Task: estimate the SevenNet-0 (machine-learned potential) result for a 2D sheet of ordered W₀.₅Mo₀.₅Te₂.
Answer: lowest q = 0 optical phonon frequency ν_opt (minus sign if imaginary) 30.39 cm⁻¹

Task: estimate the PBE result for CdZnSSe in P3m1 (+1.5% biaxial strain in the (0001) plane).
Answer: calculated VBM–CBM gap 0.83 eV
Experiment gives Cd0.5Zn0.5S0.5Se0.5 (wurtzite, P63mc) a band gap of 2.43 eV (film, 300 K, optical transmission).

Q: What does r2SCAN give for tetragonal Ruddlesden-Popper Sr3Hf2O7 in I4/mmm (at 3 GPa)?
A: The harmonic mean of the directional hole effective masses is 1.379 m0.

Q: What does PBEsol give for rhombohedral aluminum gallium oxide AlGaO₃ in R3c, rhombohedral?
A: The D_calc is 5.280 g cm⁻³, the average nearest-neighbour interatomic distance is 1.885 Å, the cell length a is 4.888 Å, the c-axis length is 13.20 Å and the mean Al-site bond distance (CN = 6) is 1.923 Å.